Within r²SCAN, TiAl in Pnma is found to have a cell length a of 5.236 Å, a b of 4.494 Å, a cell length c of 5.456 Å, a ρ of 3.872 g cm⁻³, a mean distance to the closest neighbouring atom of 2.729 Å and an average distance from Ti to its 12 nearest neighbors of 2.853 Å. When TiAl (P4/mmm) is measured, the density is 3.8 g/cm³ (stoichiometric binary).
Sc2YAl2N5 in R3m ((0001) biaxial strain, ε = +1.5%) was studied in HSE, where its cell length a equals 3.164 Å, its cell length c equals 37.88 Å, its ρ equals 4.593 g cm⁻³, its mean distance to the closest neighbouring atom equals 2.200 Å, its distance from aluminum to the closest atom in its first coordination shell equals 2.135 Å and its maximum distance from Al to its first-shell neighbors equals 2.160 Å.
PH2F3 in Cmcm (at 0.5 GPa) was studied in HSE06+D3, where its cell length a equals 5.684 Å, its b equals 7.787 Å, its cell length c equals 6.097 Å, its ρ equals 2.215 g cm⁻³, its mean distance to the closest neighbouring atom equals 1.496 Å and its distance from hydrogen to the closest atom in its first coordination shell equals 1.380 Å.
CdSbO2F in P21/m (+0.5% biaxial strain in the (100) plane) was studied in r2SCAN+D3(BJ), where its cell length a equals 5.229 Å, its b equals 3.962 Å, its cell length c equals 7.452 Å, its ρ equals 6.171 g cm⁻³, its mean distance to the closest neighbouring atom equals 2.055 Å and its distance from oxygen to the closest atom in its first coordination shell equals 1.959 Å.
ScCuOS in P4/nmm was studied in r²SCAN, where its cell length a equals 3.633 Å, its cell length c equals 8.261 Å, its ρ equals 4.770 g cm⁻³ and its mean distance to the closest neighbouring atom equals 2.237 Å.
NaAsS2 in C2/c was studied in GGA-PBEsol, where its cell length a equals 7.766 Å, its b equals 8.149 Å, its cell length c equals 6.467 Å, its ρ equals 3.094 g cm⁻³, its mean distance to the closest neighbouring atom equals 2.409 Å and its conventional unit-cell parameter β equals 121.8 deg. In experiments on NaAsS2 (monoclinic, P21/c), the density is 2.86 g/cm³ (directly measured density).
ZrNbAs in I4/mmm (+1.6% biaxial strain in the (001) plane) was studied in r²SCAN, where its cell length a equals 3.968 Å, its cell length c equals 14.38 Å, its ρ equals 7.600 g cm⁻³, its mean distance to the closest neighbouring atom equals 2.774 Å, its distance from niobium to the closest atom in its first coordination shell equals 2.791 Å and its maximum distance from Nb to its first-shell neighbors equals 2.806 Å.
KNa2POS3 in Cm ((001) biaxial strain, ε = +4.5%) was studied in r²SCAN, where its cell length a equals 8.097 Å, its b equals 9.987 Å, its cell length c equals 5.648 Å, its ρ equals 2.146 g cm⁻³, its mean distance to the closest neighbouring atom equals 2.118 Å and its distance from oxygen to the closest atom in its first coordination shell equals 1.531 Å.
Within r²SCAN, NbIrCo in P63/mmc (+2.4% uniaxial deformation along [11-20]) is found to have a cell length a of 4.228 Å, a cell length c of 5.323 Å, a ρ of 13.64 g cm⁻³, a mean distance to the closest neighbouring atom of 2.509 Å, a distance from cobalt to the closest atom in its first coordination shell of 2.433 Å and a maximum distance from Co to its first-shell neighbors of 2.825 Å.
Ag3PdNi in P2/m (at 8 gigapascals) was studied in GGA-PBEsol, where its cell length a equals 4.730 Å, its b equals 2.735 Å, its cell length c equals 11.13 Å, its ρ equals 11.38 g cm⁻³, its mean distance to the closest neighbouring atom equals 2.651 Å and its distance from silver to the closest atom in its first coordination shell equals 2.601 Å.
Within r²SCAN, AlBP2 in P3m1 (at 5 GPa) is found to have a cell length a of 3.452 Å, a cell length c of 5.928 Å, a ρ of 2.707 g cm⁻³, a mean distance to the closest neighbouring atom of 2.062 Å, a distance from aluminum to the closest atom in its first coordination shell of 2.236 Å and a maximum distance from Al to its first-shell neighbors of 2.340 Å.
Within r²SCAN, corundum-type indium sulphide is found to have a cell length a of 6.601 Å, a cell length c of 17.73 Å, a ρ of 4.852 g cm⁻³ and a mean distance to the closest neighbouring atom of 2.569 Å. Experimentally, it has a = 6.561, c = 17.57 Å (diffraction). Experimentally, In2S3 (I41/amd) has a density of 4.63 g/cm³.